Calculated properties

Compound & Symmetry & System & Functional & Remark & Result & lab value \\
\hline
CdHg$_{4}$S$_{5}$ & I$\bar{4}$ & - & PET-OMAD-S (machine-learned potential) & without LO-TO splitting & top zone-centre optical mode 281 cm⁻¹ & - \\
hcp Ru & - & ε$_{biax}$ = +1.6% in the (0001) plane & DFT (LDA) & - & density of states within about 0.2 eV of the Fermi energy 0.774 states/eV per atom; Fermi-surface average of v$_{F}$ 6.982 10⁵ m/s; strain-induced change in total energy 14.64 meV per atom; average of the two in-plane principal stresses (tension taken as positive) 10.88 GPa & - \\
Hf$_{4}$MoIr$_{3}$ & I4/mmm & - & DFT (PBEsol) & - & density of states within about 0.2 eV of the Fermi energy 0.383 states/eV per atom; Voigt–Reuss–Hill shear modulus 90.79 GPa; Hill-averaged Young's modulus 239.0 GPa; elastic stiffness coefficient c$_{11}$ 343.1 GPa; elastic stiffness coefficient c$_{12}$ 164.7 GPa; elastic stiffness coefficient c$_{13}$ 141.6 GPa & - \\
La2CuP2O & C2/m & -0.5% biaxial strain in the (001) plane & MACE-MPA-0 (machine-learned potential) & - & cell volume per atom 19.9 Å3/atom & - \\
L10 NbIr & - & +2% [001] uniaxial strain, lateral dimensions fixed & DFT (LDA) & - & reflectance (589 nm) 61.22 %; index of refraction at 589 nm 4.533; imaginary part of the refractive index at 589 nm 4.018; index of refraction at 193 nm 1.174; imaginary part of the refractive index at 193 nm 2.578 & - \\
CaMg5As4 & P-3m1 & -1% biaxial strain in the (0001) plane & hybrid DFT (HSE06) & - & theoretical E$_{g}$^dir 2.130 eV; hole conductivity effective mass (directional harmonic mean) 0.254 m_e; strain-induced change in total energy 1.816 meV per atom; average of the two in-plane principal stresses (tension taken as positive) -1.433 GPa & - \\
Co3Pt4Cu5 & P3m1 & +1.5% uniaxial strain along [11-20] & DFT (PBEsol) & - & mean lateral strain ε$_{lat}$ -0.458 % & - \\
La$_{5}$SbBi$_{4}$ & I4/m & - & MACE-MPA-0 (machine-learned potential) & - & K$_{0}$ 49 GPa & - \\
WMoSeTe$_{3}$ & P3m1 & - & vdW-DF-cx & - & cell volume per atom 23.9 Å3/atom & - \\
Ag$_{2}$NiAu$_{9}$ & C2/m & - & EAM (force field) & - & Voigt–Reuss–Hill shear modulus 33.29 GPa; Hill-averaged Young's modulus 93.40 GPa; Poisson's ratio (Hill) 0.403; longitudinal wave velocity of the polycrystalline aggregate 3.441 km s⁻¹; isotropic aggregate V$_{S}$ 1.389 km s⁻¹; Debye temperature derived from elastic moduli 184.3 K & - \\
Sr$_{2}$ZrNi$_{3}$Sb$_{4}$ & P$\bar{4}$m2 & - & DFT (LDA) & - & formation enthalpy -0.56 eV/atom & - \\
CH$_{6}$BF$_{4}$N$_{3}$ & R3m & under 4 GPa pressure & GLLB-SC & - & theoretical E$_{g}$^dir 8.930 eV & CH6BF4N3 (R3m) at ambient pressure: optical gap = 6.42 eV (UV transmission cut-off edge) \\
DyAuPd$_{4}$ & F$\bar{4}$3m & - & DFT (r2SCAN) & - & formation enthalpy -0.52 eV/atom & - \\
TiCo4Pt & F-43m & -1.5% biaxial strain in the (111) plane & OFR2 & doubtful & density of states within about 0.2 eV of the Fermi energy 1.299 states/eV per atom; degree of spin polarisation around E$_{F}$ -70.72 %; max. atomic spin moment m$_{s}$ 1.522 Bohr magnetons & - \\
CaSbO3 & R-3 & on the lattice of CaBiO3 & DFT (r2SCAN) & - & m$_{e}$* 0.47 m_e & - \\
ZnP$_{2}$ & Pna2$_{1}$ & under 10 GPa pressure & M05-2X & - & theoretical band gap 4.09 eV & ZnP2 (P41212) at ambient pressure: band gap = 2.21 eV (optical spectra) \\